First-principles data

Crystal; Space group; System; Theory; Remark; Result; experimental value
VCuPd2; I-4m2; -; vdW-DF-cx; -; magnetic moment 0.30 μB per atom; -
B₂NP; Pmc2₁; (100) plane strained biaxially by -2.4%; DFT (LDA); -; computed band gap 0.79 eV; -
intermetallic AgCuAl₂; R3m; -; EAM (force field); doubtful: it relaxed to a cell whose proportions differ from the given one's by over 8%; lowest optical phonon at the zone centre (negative if imaginary) 54.60 cm⁻¹; -
intermetallic NiBiIn₄; P4/mmm; -; DFT (r2SCAN); -; formation energy -0.06 eV per atom; -
B-V2O5; C2/c; +1.5% biaxial strain in the (010) plane; DFT (r2SCAN); -; static dielectric constant 109.0; unstrained V2O5 (Pmmn): static permittivity = 13.84
Pb₃HgS₂Se₂; R3m; -; hybrid DFT (HSE06); without LO-TO splitting; highest zone-center phonon 229 cm⁻¹; -
Ru2IrNi2Al5; P4mm; +3% uniaxial strain along [100], other dimensions held; SCAN; -; computed band gap 0.00 eV; -
Ra2LaBiO6; C2/m; -; v2-sregTM; -; computed smallest direct gap 2.468 eV; -
alpha-AgAlO₂; -; 3 GPa; hybrid DFT (HSE06); -; computed smallest direct gap 4.176 eV; -
Na2LiTaO4; Cm; -; DFT (r2SCAN); doubtful; electron effective mass 1.11 electron masses; -
MgInAlSe₄ (magnesium indium aluminum selenide); I4̄; -; DFT (r2SCAN); -; formation energy -1.05 eV per atom; -
TaW3; Cmcm; -; EAM (force field); -; lowest optical phonon at the zone centre (negative if imaginary) 107.9 cm⁻¹; -
L12 Pt3Ag; Pm-3m; +0.8% biaxial strain in the (001) plane; hybrid DFT (HSE06); -; volume 15.6 Å³ per atom; unstrained Pt3Ag (Pm-3m): volume = 14.83 Å³/atom (diffraction)
Na₂SnTeO₆; R3; -1% strain applied along the [0001] axis; DFT (PBEsol); -; static dielectric constant 8.0; -
Ga₃BP₄; P4̄m2; (001) plane strained biaxially by +1.5%; DFT (LDA); -; "energy relative to the unstrained cell 4.108 meV/atom; mean in-plane stress, positive in tension 2.497 GPa"; -
Sr₂ZnO₃ (strontium zinc oxide); Immm; -; MS-PBEl; -; computed band gap 1.24 eV; -
ferruccite (NaBF₄); -; 4.5 GPa; hybrid DFT (HSE06); -; computed band gap 10.93 eV; -
ordered ZnSe₀.₅Te₀.₅; R3m; -; hybrid DFT (HSE06); -; computed smallest direct gap 1.401 eV; ZnSe0.5Te0.5 (alloy, F-43m): band gap = 2.3 eV
Sc₃GeO; Pm3̄m; -; DFT (PBEsol); -; "density of states within about 0.2 eV of the Fermi level 0.894 states/eV per atom; shear modulus (Hill average) 43.37 GPa; Young's modulus (Hill average) 115.9 GPa; elastic constant C11 178.6 GPa; elastic constant C12 86.86 GPa; elastic constant C44 41.79 GPa"; -
HfSnSe₂Te₂; P3̄m1; -2.4% strain applied along the [0001] axis; rev-vdW-DF2; -; volume 28.4 Å³ per atom; -
intermetallic CaAu₂Al; P6₃/mmc; -; DFT (PBEsol); without LO-TO splitting; highest zone-center phonon 265 cm⁻¹; -
intermetallic WRuNi₂; I4̄m2; -; hybrid DFT (HSE06); doubtful: it includes the strain energy of another functional's geometry; formation energy 0.03 eV per atom; -
intermetallic ScNiAl₂; Cmcm; -; DFT (PBEsol); -; volume 15.6 Å³ per atom; -
Sc₆Ga₂N (scandium gallium nitride); Fm3̄m; -; OFR2; -; density of states within about 0.2 eV of the Fermi level 0.933 states/eV per atom; -